Simulation summary

1. La<sub>3</sub>Sc (space group Imm2), (100)-oriented surface, 3.6 Å thin film: AM05 DOS near E<sub>F</sub> (about ±0.2 eV) 2.672 states/eV per atom
2. IrSbTe (space group Pca2<sub>1</sub>): HSE06@PBE calculated band gap 1.10 eV
3. AlN (space group F-43m): HSE calculated band gap 4.55 eV; vs experiment: band gap = 5.34 eV (zinc blende, indirect)
4. HfSnO4 (space group Cmmm), (100) surface, 6.8 Å film: HSE06@PBE ionization potential (IP) 8.92 eV
5. beta-tin Si (space group I41/amd), (001) surface, 5.3 Å film: PET-OMat-S (machine-learned potential) γ<sub>surf</sub> 0.60 J m⁻²; vs experiment: Si (Fd-3m): surface energy = 1.23 J/m² ({111} implied)
6. Mg<sub>2</sub>Ag<sub>4</sub>SiGeTe<sub>8</sub> (space group C2): GGA-PBEsol mean atomic volume 30.6 Å3/atom
7. AuIn<sub>2</sub> (space group Fm-3m), (111)-oriented surface, 15.5 Å thin film: LDA DOS near E<sub>F</sub> (about ±0.2 eV) 0.399 states/eV per atom
8. Fe<sub>2</sub>NiNO (space group I4mm): PET-OMat-S (machine-learned potential) (remark: doubtful: it relaxed to a cell whose proportions differ from the given one's by over 8%) elastic stiffness coefficient c<sub>44</sub> 51.23 GPa
9. Ba2SrTi3O9 (space group P4mm), neutral Ti vacancy (site 1 of 3), 30-atom cell: GGA-PBEsol avg. 1NN radial relaxation around the defect (+ outward, − inward) 0.101 Å, maximum atomic displacement in the host lattice 0.143 Å
10. pilsenite (Bi<sub>4</sub>Te<sub>3</sub>), (11-20)-oriented surface, 11.1 Å thin film: GGA-PBEsol average nearest-neighbor distance 3.008 Å, separation of the film's two opposite outermost atomic planes 8.773 Å, closest atom–atom distance 2.939 Å
11. GaInAlN<sub>3</sub> (space group C2/m), (100)-oriented surface, 22.5 Å thin film: r²SCAN ionization potential (IP) 6.73 eV
12. Ag<sub>2</sub>NiSn (space group P4/nmm), Cd-for-Ag substitution (13-fold site), with 6.25% cadmium: GGA-PBEsol DOS near E<sub>F</sub> (about ±0.4 eV) 0.435 states/eV per atom
13. Pd2PtCo3O6, (100) film, about 13 Å thick (on the ordered crystal's own axes), with S for the outermost O: GGA-PBE work function 5.09 eV
14. Ga<sub>2</sub>Al<sub>2</sub>Sb<sub>3</sub>As (space group Cm): GGA-PBE mean atomic volume 28.4 Å3/atom
15. elemental ruthenium (Ru) (space group Fm-3m): GGA-PBE mean atomic volume 13.9 Å3/atom; vs experiment: Ru (P63/mmc): volume = 13.57 Å³/atom (diffraction)
16. gold monoselenide (AuSe) (space group C2/m): GGA-PBE DOS near E<sub>F</sub> (about ±0.2 eV) 0.171 states/eV per atom, average Fermi velocity 5.172 10⁵ m/s
17. MgZnO<sub>2</sub> (space group R-3m), (10-10)-oriented surface, 5.2 Å thin film: GGA-PBE electron affinity (EA) 3.48 eV
18. MgZn3O4 (space group P3m1): GGA-PBEsol calculated largest gap near E<sub>F</sub> 1.108 eV, calculated occupied-unoccupied gap 1.108 eV; vs experiment: MgZn3O4 (alloy, P63mc): band gap = 3.83 eV (film, optical absorption)
19. WMoSi<sub>4</sub> (space group P2), Ta-for-W substitution (site 2 of 3), 1 out of 6: r²SCAN ΔE<sub>sub</sub> -0.56 eV
20. Ru<sub>4</sub>GeB (space group P4mm): GGA-PBEsol DOS near E<sub>F</sub> (about ±0.4 eV) 0.802 states/eV per atom
21. magnesium selenate (MgSeO<sub>4</sub>) (space group Cmcm): GGA-PBE mean atomic volume 12.8 Å3/atom
22. InGa<sub>2</sub>PAs<sub>2</sub> (space group I-4m2): PET-OMat-S (machine-learned potential) elastic stiffness coefficient c<sub>44</sub> 43.47 GPa
23. Nb3Se2S4 (space group P1): PBE+D3(BJ) average bond length from S to its 3 closest atoms 2.463 Å
24. CoAg (space group R-3m), (11-20)-oriented surface, 5.3 Å thin film: GGA-PBEsol work function 4.37 eV